ordered Mg0.25Cd0.25Zn0.5Te in Amm2, no. 38
functional: MVS
computed widest gap near the Fermi level: 2.712 eV
computed gap between filled and empty levels: 2.712 eV

AlCOY in R-3m, no. 166, point defect As_C, 1 out of 8
functional: GGA-PBEsol
computed widest gap near the Fermi level: 0.386 eV
computed gap between filled and empty levels: 0.000 eV

FLaS in P-6m2, no. 187, point defect Cl_F, 1 out of 18
functional: r²SCAN
computed widest gap near the Fermi level: 1.959 eV
computed gap between filled and empty levels: 1.959 eV
lab value: undoped FLaS (P4/nmm): band gap = 2.71 eV (powder, diffuse reflectance)

HfMgO6Y2 in R3, no. 146, point defect S_O (site 1 of 2), 1 out of 24
functional: r²SCAN
computed widest gap near the Fermi level: 4.739 eV
computed gap between filled and empty levels: 4.739 eV

In2Al2PAs3 in P3m1
functional: GGA-PBEsol
computed widest gap near the Fermi level: 0.507 eV
computed gap between filled and empty levels: 0.507 eV

CsK2InCl6 in R3
functional: DD-r2SCANH
computed widest gap near the Fermi level: 7.639 eV
computed gap between filled and empty levels: 7.639 eV

MgO in Fm-3m, As substituting for Mg, 1 in 27
functional: GAM
computed widest gap near the Fermi level: 3.489 eV
computed gap between filled and empty levels: 0.000 eV
lab value: undoped MgO (magnesia, Fm-3m): band gap = 7.8 eV

Cd6S5Te in Cm, neutral S vacancy (site 5 of 5), 36-atom cell
functional: HSE
computed widest gap near the Fermi level: 1.730 eV
computed gap between filled and empty levels: 1.730 eV

Mg5Zn3O8 in R-3m, Cu substituting for Mg (site 2 of 3), 20% Cu
functional: HSE
computed widest gap near the Fermi level: 3.489 eV
computed gap between filled and empty levels: 3.489 eV
net spin moment of the cell: 1 μB
largest spin moment on one atom: 0.741 μB

O12RuY7 in P1, no. 1, near configuration
functional: r2SCAN-L
computed widest gap near the Fermi level: 0.588 eV
computed gap between filled and empty levels: 0.588 eV

AgCNO in P21/m, no. 11, point defect Vac_O^0, 32 atoms/cell
functional: GW (G0W0 from r2SCAN)
computed widest gap near the Fermi level: 3.991 eV
computed gap between filled and empty levels: 3.991 eV

ordered Ga0.25Al0.75As in P3m1, no. 156, point defect Vac_Al^0 (site 5 of 6), 64 atoms/cell
functional: HSE
remark: doubtful: the moment doesn't fit the electron count, so bands are partly filled on this k-mesh
computed widest gap near the Fermi level: 0.953 eV
computed gap between filled and empty levels: 0.000 eV
net spin moment of the cell: 1.5 μB
largest spin moment on one atom: 0.299 μB
lab value: undoped Ga0.25Al0.75As (alloy, F-43m): band gap = 2.0 eV (300 K, indirect, Schottky barrier photoresponse)

Br6Cs2HgPd in I4/mmm, no. 139
functional: PBE0
computed widest gap near the Fermi level: 3.260 eV
computed gap between filled and empty levels: 3.260 eV

BrF2K3 in Immm, no. 71
functional: r2SCAN0
computed widest gap near the Fermi level: 7.002 eV
computed gap between filled and empty levels: 7.002 eV

BiK4O12Ta3 in Im-3m, no. 229
functional: HSE12s+SOC
computed widest gap near the Fermi level: 2.626 eV
computed gap between filled and empty levels: 2.626 eV

BO3Tl3 in P63/m, no. 176, point defect Vac_Tl^0, 28 atoms/cell
functional: r²SCAN
computed widest gap near the Fermi level: 1.455 eV
computed gap between filled and empty levels: 0.000 eV